DFT results

Task: estimate the LDA result for PdSe [P63/mmc].
Answer: DOS near EF (about ±0.2 eV) 0.473 states/eV per atom and energy per atom referenced to the R-3m structure -48.78 meV per atom

Task: estimate the HSE06 result for Pb2HgZn2Se5 [R3m].
Answer: calculated band gap 0.53 eV

Q: What does PBEsol give for Sr2PdGa3 [P-6m2]?
A: The heat of formation is -0.56 eV atom⁻¹.

Q: What does HSE06 give for MoCu2 [I4/mmm]?
A: The heat of formation is 0.27 eV atom⁻¹.

Task: estimate the rVV10 result for C4H5N3O2 [P1] (at p = 2 GPa).
Answer: hole effective mass mh* harmonically averaged over directions 1.333 m0

Task: estimate the HSEsol result for antimony trichloride (SbCl3) [P-31m].
Answer: calculated band gap 3.19 eV

Q: What does r2SCAN give for BaZn2Si [P63/mmc]?
A: The compression modulus is 48 GPa.

Q: What does r²SCAN+D3(BJ) give for Hf2Ta2S5Se3 [P3m1] (at p = 3 GPa)?
A: The volume change is -6.329 %.

Task: estimate the HSE06 result for Ca2TeSO8 [P-4m2].
Answer: mass density 1.772 g/cm^3, nearest-neighbor distance averaged over all atoms 1.719 Å, a 6.239 Å, unit-cell parameter c 8.856 Å and Ca-site bond length averaged over the 4 nearest neighbours 2.206 Å

Task: estimate the HSE06 result for FeSbSe [P2_1/c] ((001)-plane biaxial strain: +2.4%).
Answer: calculated Eg^dir 1.421 eV, total energy per atom referenced to zero strain 16.63 meV per atom and mean in-plane stress (negative in compression) 6.040 GPa

Experiment gives CdTiO3 (R-3) at ambient pressure a volume of 11.85 Å³/atom (diffraction).
Task: estimate the PBEsol result for ilmenite CdTiO3 [R-3] (at 8 GPa).
Answer: volume 11.3 Å3/atom

Q: What does r²SCAN-L give for Hf2NiRh [P4/mmm]?
A: The volume is 16.6 Å3/atom.

Task: estimate the r2SCAN result for CaPtN [P42/mmc].
Answer: heat of formation -0.87 eV atom⁻¹

Measurements on Cd0.25Zn0.75O (alloy, P63mc) find a band gap of 2.46 eV (film, near-band-edge luminescence).
Task: estimate the r2SCAN result for ordered Cd0.25Zn0.75O [Cm].
Answer: calculated band gap 0.75 eV

Task: estimate the HSE06 result for Co4Au5In [P4/mmm] (on the lattice of Co4Pt5In) (remark: doubtful: it relaxed to a cell whose proportions differ from the given one's by over 8%).
Answer: calculated band gap 0.00 eV

Task: estimate the r2SCAN result for GdNb2Al4 [I4/mmm].
Answer: heat of formation -0.45 eV atom⁻¹

Task: estimate the PBEsol result for ZnGa2SnO6 [R3] (+3% uniaxial strain along [11-20]).
Answer: hole effective mass mh* harmonically averaged over directions 1.887 m0, total energy per atom referenced to zero strain 6.390 meV per atom and longitudinal stress in uniaxial tension (+) or compression (−) 6.724 GPa

Task: estimate the PBE0 result for Sr4GeSeBr2 [P2/m] (keeping the Sr4GeSeI2 lattice).
Answer: calculated band gap 1.04 eV

Q: What does r2SCAN give for ordered InAs0.5Sb0.5 [F-43m]?
A: The volume is 31.8 Å3/atom.

Task: estimate the HSE06 result for Ni5GaP [P4/mmm] ((100) in-plane biaxial strain of +2%, no out-of-plane cell relaxation).
Answer: calculated band gap 0.00 eV

Task: estimate the LDA result for Li2Ti7Nb6O30 [P3] (-4.5% uniaxial strain along [1-100]).
Answer: calculated band gap 2.44 eV

Task: estimate the PBEsol result for SrSn2Te3 [Immm] (remark: doubtful).
Answer: average high-frequency dielectric constant 22.26 and long-wavelength index of refraction (isotropic average) 4.718

Q: What does r2SCAN give for Fe8Co4SnGe3 [P-43m]?
A: The heat of formation is -0.05 eV atom⁻¹.

Task: estimate the Stillinger-Weber (force field) result for Hg3Zn5S7Se [P3m1].
Answer: volume 22.1 Å3/atom